Simulation summary

According to HSE06 hybrid DFT, Al2 Si1 Te1 [I-42d] has a cell volume per atom of 26.3 Å3/atom.
At the PET-OMat-S (machine-learned potential) level, YNb2B6 [P6/mmm] shows a cell volume per atom of 10.1 Å3/atom.
Experimentally, In2 P2 Sr1 (P63/mmc) has a volume of 25.86 Å³/atom (90 K, diffraction). According to DFT (PBEsol), In2 P2 Sr1 [C2/m] has a cell volume per atom of 25.8 Å3/atom.
At the r2SCAN meta-GGA level, Ir1 Nb8 [I4/mmm] shows a cell volume per atom of 17.5 Å3/atom.
According to HSE06 hybrid DFT, Ca1 Cs1 I3 [R-3c] has a cell volume per atom of 47.0 Å3/atom.
At the r2SCAN meta-GGA level, WRuGe2 [Fm-3m] shows a cell volume per atom of 14.4 Å3/atom.
According to MACE-MPA-0 (machine-learned potential), Ag1 O2 Rb2 S1 Tl3 [Pmm2] has a cell volume per atom of 30.6 Å3/atom.
At the r²SCAN+D3(BJ) level, As2 O1 S2 [P1] shows a cell volume per atom of 20.7 Å3/atom.
According to DFT (PBEsol), O6 Sc2 Sn1 Sr1 [R3] has a cell volume per atom of 12.7 Å3/atom.
As measured, AgF (Fm-3m) has a volume of 14.89 Å³/atom (diffraction). According to DFT (PBEsol), NaCl-type AgF has a cell volume per atom of 14.5 Å3/atom.
According to MACE-MPA-0 (machine-learned potential), Ti2PtAl3 [P63/mmc] has a cell volume per atom of 15.9 Å3/atom.
According to HSE06 hybrid DFT, Ga4 Pd1 Sr1 [Cmcm] has a cell volume per atom of 19.8 Å3/atom.
Experiment gives Cs2 O4 Se1 (Pnma) a volume of 21.58 Å³/atom (diffraction). According to r2SCAN meta-GGA, Cs2 O4 Se1 [Fmmm] has a cell volume per atom of 17.4 Å3/atom.
At the SevenNet-0 (machine-learned potential) level, Mg1 S1 Se2 Zn2 [I-4m2] shows a cell volume per atom of 23.5 Å3/atom.
At the HSE06 hybrid DFT level, Ge2 P4 Ru1 Sn2 [P1] shows a cell volume per atom of 19.8 Å3/atom.
According to r2SCAN meta-GGA, Ca3 Ir1 Pd1 Sr2 [P-1] has a cell volume per atom of 31.0 Å3/atom.
At the EAM (force field) level, Al3 Cu2 Ni1 Zr3 [P-62m] shows a cell volume per atom of 16.5 Å3/atom.
According to DFT (PBEsol), Zr2PtSi2 [P4/mbm] has a cell volume per atom of 16.5 Å3/atom.
According to r2SCAN meta-GGA, Pd3 Te4 [R-3m] has a cell volume per atom of 23.9 Å3/atom.
According to r2SCAN meta-GGA, Ir1 Pt3 Sc2 [R-3m] has a cell volume per atom of 17.2 Å3/atom.
At the PET-MAD-S 1.6 (machine-learned potential) level, Pt1 V4 [R-3m] shows a cell volume per atom of 13.5 Å3/atom.
At the r2SCAN meta-GGA level, GdSbO4 [P2/c] shows a cell volume per atom of 12.9 Å3/atom.
According to SevenNet-0 (machine-learned potential), Cd2 O1 Zr4 [P-1] (remark: doubtful: it relaxed to a cell whose proportions differ from the given one's by over 8%) has a cell volume per atom of 20.5 Å3/atom.
At the PET-OMat-S (machine-learned potential) level, Ba1 Cu1 Ga2 Pd1 [P4/nmm] shows a cell volume per atom of 21.6 Å3/atom.
At the r2SCAN meta-GGA level, Ge1 Si1 [Pmma] shows a cell volume per atom of 21.4 Å3/atom.
At the AM05 level, Li8SO3 [Pm-3m] shows a cell volume per atom of 9.9 Å3/atom.
According to SevenNet-0 (machine-learned potential), Ag2 Cu3 [Fmmm] has a cell volume per atom of 14.3 Å3/atom.
According to SOGGA, Al2 Pt1 Rh1 [P4/mmm] has a cell volume per atom of 13.6 Å3/atom.
According to r²SCAN+D3(BJ), Bi1 S2 Sb3 Se4 [Pm] has a cell volume per atom of 27.1 Å3/atom.
At the r2SCAN meta-GGA level, Ca3 Zn11 [Immm] shows a cell volume per atom of 18.0 Å3/atom.
According to PET-OMat-S (machine-learned potential), Hf2 S1 Si2 Te1 [P4mm] has a cell volume per atom of 19.5 Å3/atom.
At the DFT (PBEsol) level, Bi1 O3 Sb1 [P21] shows a cell volume per atom of 15.8 Å3/atom.